Formula  Symmetry  Theory  Result  experiment
Cd2Zn2Te3Se  C2  HSE06+D3  theoretical lowest direct bandgap 1.86 eV; theoretical energy gap including spin-orbit interaction 1.62 eV; mass per unit volume 5.88 g/cm³; energy relative to competing phases 22 meV/atom  -
Be2SnSiAs4  No. 82  HSE06  theoretical lowest direct bandgap 1.67 eV; theoretical energy gap including spin-orbit interaction 1.19 eV  -
La2Gd4O9  No. 12  HSE06  theoretical lowest direct bandgap 4.98 eV; mass per unit volume 7.62 g/cm³; energy relative to competing phases 34 meV/atom  -
cubic zirconium oxysulfide  -  HSE06  theoretical lowest direct bandgap 4.24 eV; theoretical energy gap including spin-orbit interaction 3.49 eV  -
half-Heusler ZrIrAs  F-43m  HSE06  theoretical lowest direct bandgap 1.07 eV; theoretical energy gap including spin-orbit interaction 0.88 eV  -
BaCuInS3  Cm  HSE06  theoretical lowest direct bandgap 1.91 eV; theoretical energy gap including spin-orbit interaction 1.90 eV  -
Cr2O3  R-3c  HSE06  theoretical lowest direct bandgap 4.56 eV  Cr2O3 (corundum, R-3c): smallest direct gap 3.2 eV (film, 300 K, UV-Vis-IR absorption)
LuVO3 perovskite  -  HSE06  theoretical lowest direct bandgap 2.44 eV  -